First-principles data

| crystal | space group | method | remark | formation energy from the elements [eV atom⁻¹] | expt. |
|---|---|---|---|---|---|
| ZrNbTi2Si4 | Pm | PET-OMAD-S (machine-learned potential) | - | -0.8 | - |
| stannite Cu$_{2}$HgGeTe$_{4}$ | I$\bar{4}$2m | mBEEF | - | -0.2 | - |
| InGa2Zn | R-3m | mBEEF | doubtful: the cell isn't fully relaxed | 0.1 | - |
| W₂NbHfC₄ | Pmm2 | r²SCAN+SOC | - | -0.4 | - |
| tetragonal BeZn$_{2}$PbTe$_{4}$ | P$\bar{4}$2m | TM | - | -0.1 | - |
| HfZrTi2As2 | I4mm | MACE-MPA-0 (machine-learned potential) | - | -0.9 | - |
| orthorhombic TaIrAu | Imm2 | SOGGA | doubtful: it includes the strain energy of another functional's geometry | -0.4 | - |
| Rb2VMnF6 | Fm-3m | r2SCAN meta-GGA | - | -3.1 | - |
| tetragonal Ti$_{2}$NbAu | P4/mmm | DFT (PBEsol) | - | -0.3 | - |
| TiNbRu3Ga | Amm2 | MACE-MPA-0 (machine-learned potential) | - | -0.5 | - |
| monoclinic Zr$_{4}$SiGe$_{3}$ | Pm | PET-MAD-S 1.6 (machine-learned potential) | - | -0.9 | - |
| tetragonal ZrSc$_{3}$Fe$_{2}$Pd$_{2}$ | I4mm | vdW-DF-cx | doubtful: it includes the strain energy of another functional's geometry | -0.6 | - |
| InLi₂RbBr₆ | R3̄ | PET-MAD-S 1.6 (machine-learned potential) | - | -1.6 | - |
| cubic Hg$_{4}$TeS$_{3}$ | P$\bar{4}$3m | r2SCAN meta-GGA | - | -0.2 | - |
| trigonal SrCaCu$_{2}$Ga$_{2}$ | P$\bar{3}$m1 | PET-OMAD-S (machine-learned potential) | - | -0.3 | - |
| orthorhombic Ti$_{2}$V$_{2}$CN$_{3}$ | Cmmm | HSE06 hybrid DFT | - | -1.3 | - |
| tetragonal BaMnP | P4/nmm | DFT-LDA | doubtful: it includes the strain energy of another functional's geometry | -0.8 | - |
| HfSn3S7Se | P3m1 | r²SCAN+rVV10 | - | -0.9 | - |
| FeGa2Se4 | P-42m | MACE-MPA-0 (machine-learned potential) | not the ground state | -0.5 | - |
| orthorhombic PbHg$_{2}$ZnTe$_{3}$S | Pmm2 | r2SCAN meta-GGA | - | -0.3 | - |
| Ba2PtH4 | I4/mmm | r2SCAN meta-GGA | - | -0.7 | - |
| HfTiW6 | Cmmm | MACE-MPA-0 (machine-learned potential) | - | 0.0 | - |
| rhombohedral In$_{2}$Ga$_{2}$As$_{3}$Sb | R3m | vdW-DF-C09 | - | -0.2 | - |
| Pb2CaSbBr2Cl | P4/mmm | HSE06 hybrid DFT | - | -1.0 | - |
| CuAu-ordered CuInS2 | P-4m2 | DFT-LDA | - | -0.6 | CuInS2 (I-42d): formation enthalpy = -222 kJ/mol, or -0.574 eV per atom (give or take 0.034, from 902 to 1,110 K, by Knudsen-cell mass spectrometry) |
| TaSbO5 | P4/nmm | vdW-DF2 | doubtful: it includes the strain energy of another functional's geometry | -2.0 | - |
| tetragonal MoRuSi | I4mm | TM | - | -0.5 | - |
| In4GaAs2Sb3 | R3m | DFT-LDA | doubtful: it includes the strain energy of another functional's geometry | -0.1 | - |
| Sr2GeI6 | R-3m | DFT-LDA | - | -1.6 | - |
| tetragonal CsRbCa$_{2}$P$_{2}$ | P4mm | TPSS | - | -0.9 | - |
| orthorhombic CuC$_{2}$As$_{3}$ | Cmcm | r²SCAN+D3(BJ) | - | 1.0 | - |
| tetragonal TiSi$_{3}$C$_{4}$ | P$\bar{4}$m2 | r2SCAN meta-GGA | - | -0.3 | - |